Simulation summary

Compound; Symmetry; Case; expt.; Method; Remark; Result
Au2HgGeTeSSe2; P1; -; -; DFT-PBEsol; -; theoretical bandgap energy 0.5 eV
PbRuTeO6; P312; at 5 GPa; -; CAM-B3LYP; -; net magnetization 0.2 μB/atom
Zn3HgS3Te; Pmm2; -; -; DFT (LDA); -; cell volume per atom 22 Å^3/atom
CdTiN2; R-3m; -; -; MACE-MPA-0 (machine-learned potential); -; cell volume per atom 12 Å^3/atom
O1-NiO2; P-3m1; -; -; DFT (LDA); doubtful: it relaxed to a cell whose proportions differ from the given one's by over 8%; cell volume per atom 9 Å^3/atom
HgV2O6; Amm2; -; HgV2O6 (Pbca): volume 11.81 Å³/atom (diffraction); r2SCAN+D3(BJ)-ATM; -; cell volume per atom 17 Å^3/atom
Li2Ga; Cmcm; +1% uniaxial strain along [010]; -; DFT-r2SCAN; without LO-TO splitting; ω_max(Γ) 419 cm^-1
MoRhCu4; F-43m; -; -; PET-OMAD-S (machine-learned potential); -; B_0 210 GPa
ordered SnS1.5Se0.5; P-1; +1.6% biaxial strain in the (100) plane; -; rVV10; -; "strain energy per atom 4.659 meV per atom; mean in-plane stress σ_∥ (positive = tensile) 1.822 GPa"
TiSn3Se8; P2/m; +2.4% uniaxial strain along [100]; -; HSE06+D3(BJ); -; "near-Fermi-level density of states (DOS, window half-width ≈ 0.4 eV) 0.122 states/eV per atom; strain energy per atom 4.249 meV per atom; axial stress under uniaxial loading (tensile positive) 2.347 GPa"
CdAlSbTe; R3m; -; -; PET-OMAD-S (machine-learned potential); without LO-TO splitting; ω_max(Γ) 301 cm^-1
ordered Hg0.5Mg0.5Se; Pmc2_1; +1.2% biaxial strain in the (001) plane; -; DFT-PBEsol; -; "strain energy per atom 1.881 meV per atom; mean in-plane stress σ_∥ (positive = tensile) 0.909 GPa"
NaLi2YSb2; P-3m1; -; -; DFT-PBEsol; -; cell volume per atom 22 Å^3/atom
Hf4PdPt3Ge4; P-43m; -; -; DFT-PBEsol; -; "C44 81.53 GPa; ν_VRH 0.324; polycrystalline longitudinal elastic wave velocity v_l 4.440 km s⁻¹; transverse elastic wave velocity in the polycrystal 2.266 km s⁻¹; Θ_D (elastic) 283.7 K"
wakefieldite (YVO4); -; -; volume 13.28 Å³/atom (diffraction); DFT-r2SCAN; -; cell volume per atom 13 Å^3/atom
AcHgO6I; P312; -3% biaxial strain in the (0001) plane; -; DFT-PBEsol; without LO-TO splitting; ω_max(Γ) 701 cm^-1